Simulation summary

| Compound | Space group | Case | Theory | Remark | Result | expt. |
|---|---|---|---|---|---|---|
| Al3As3GaP | Pmm2 | - | PBEsol | - | calculated largest eigenvalue gap in the neighborhood of the Fermi level 1.247 eV; calculated E_gap (HOMO-LUMO) 1.247 eV | - |
| alpha-tin monosulfide | Pnma | - | HSE06 | - | calculated largest eigenvalue gap in the neighborhood of the Fermi level 1.348 eV; calculated E_gap (HOMO-LUMO) 1.348 eV | band gap 1.01 eV (powder, diffuse reflectance spectroscopy) |
| purple gold (AuAl2) | - | point defect Ga_{Al}, 1/16 substitution | HSE06 | doubtful: it includes the strain energy of another functional's geometry | substitution energy E_sub 0.37 eV | - |
| Cd8PS5Te2 | P1 | close pair | TM | doubtful: the moment doesn't fit the electron count, so bands are partly filled on this k-mesh | net μ_spin per cell 0.712 μ_B; highest spin moment of any atom 0.132 μ_B | - |
| Br6Ga2Pb | R3 | - | MACE-MPA-0+D3(BJ) (machine-learned potential) | - | bulk modulus B 9 GPa | - |
| C6Ta3TiV2 | P3m1 | point defect Ti_{Ta}× (site 1 of 3), simulation box of 48 atoms | MS0 | - | N(E) within ~0.4 eV of E_F 0.374 states/eV per atom | - |
| As2Sc3Se | C2/m | - | PBEsol | - | N(E) within ~0.4 eV of E_F 0.309 states/eV per atom | - |
| Hg2Mo2O7 | P-1 | - | r2SCAN+rVV10 | - | calculated largest eigenvalue gap in the neighborhood of the Fermi level 2.722 eV; calculated E_gap (HOMO-LUMO) 2.722 eV | - |
| Hf4N2Si | Cmcm | point defect Ge_{Si}, 1/4 substitution | rev-vdW-DF2 | - | N(E) within ~0.4 eV of E_F 0.361 states/eV per atom | - |
| Ni4Sc5Zn | P4/mmm | (101) surface, 12.4 Å thin film | TASK | doubtful | N(E) within ~0.2 eV of E_F 0.669 states/eV per atom | - |
| CaPt2 | P63/mmc | (10-10) surface, 9.3 Å thin film | r2SCAN | - | N(E) within ~0.2 eV of E_F 0.709 states/eV per atom | - |
| Al3AsGa3P5 | P2 | point defect As_{P}× (site 3 of 3), simulation box of 24 atoms | HISS | - | calculated largest eigenvalue gap in the neighborhood of the Fermi level 2.353 eV; calculated E_gap (HOMO-LUMO) 2.353 eV | - |
| As4Pd3PtZr3 | Cm | - | HSE06 | - | avg. distance from Pt to its 7 NNs 2.619 Å; avg. distance from Pd to its 7 NNs 2.622 Å | - |
| GeSc2Te4 | I-4m2 | (100) surface, 8.8 Å thin film | r2SCAN | - | average nearest-neighbor distance 2.800 Å; film thickness t from the outermost nuclear positions 6.939 Å; closest atom–atom distance 2.668 Å | - |
| ZrRhAl2 | P4/mmm | In substituting for Al, 1 in 16 | OFR2 | doubtful: it includes the strain energy of another functional's geometry | substitution energy E_sub 0.99 eV | - |
| 6H-SiC | P63mc | Mg substituting for Si (site 3 of 3), 1 in 24 | PBEsol | doubtful | substitution energy E_sub 4.32 eV | - |
| As2SeTe2 | R-3m | 2D sheet, 3-layer | HSE03 | - | calculated bandgap energy 0.87 eV | bulk As2SeTe2 (amorphous): optical gap 0.83 eV (298 K, photon energy where absorption coefficient is about 8 cm-1, optical transmission) |
| CaGe2Ir2 | I4/mmm | point defect V_{Ge}×, relative to the pure elements, supercell of 25 atoms | rev-vdW-DF2 | doubtful: it includes the strain energy of another functional's geometry | energy of formation 2.84 eV | - |
| Al5As4GaP2 | P3m1 | point defect V_{Al}× (site 2 of 5), simulation box of 48 atoms | r2SCANh | doubtful: the moment doesn't fit the electron count, so bands are partly filled on this k-mesh | calculated largest eigenvalue gap in the neighborhood of the Fermi level 0.983 eV; calculated E_gap (HOMO-LUMO) 0.000 eV; net μ_spin per cell 1.499 μ_B; highest spin moment of any atom 0.311 μ_B | - |
| Sc2In3N5 | R3m | (11-20) surface, 7.0 Å film | r2SCAN+D3(BJ)-ATM+SOC | - | CBM depth below vacuum 3.40 eV | - |
| 4Hb-tantalum disulfide | - | point defect Ni_{Ta} (site 1 of 2), 25% Ni-doped | PBEsol+DMFT | - | long-time d-shell moment in the paramagnet (maximum over sites) 0.000 μ_B; maximum equal-time d-shell moment 1.101 μ_B | - |
| Ge2STe | P21/m | (010) surface, 8.0 Å thin film | PBEsol | - | E_vac − E_VBM 4.61 eV | - |
| Sm2Ru2O7 | Fd-3m | N substituting for O (next to 4 Sm), 1 in 28 | PBEsol | - | substitution energy E_sub 4.32 eV | - |
| Al7Ti | Fm-3m | point defect V_{Ti}×, in the titanium-rich limit, using a cell of 32 atoms | MACE-MPA-0 (machine-learned potential) | - | energy of formation 2.33 eV | - |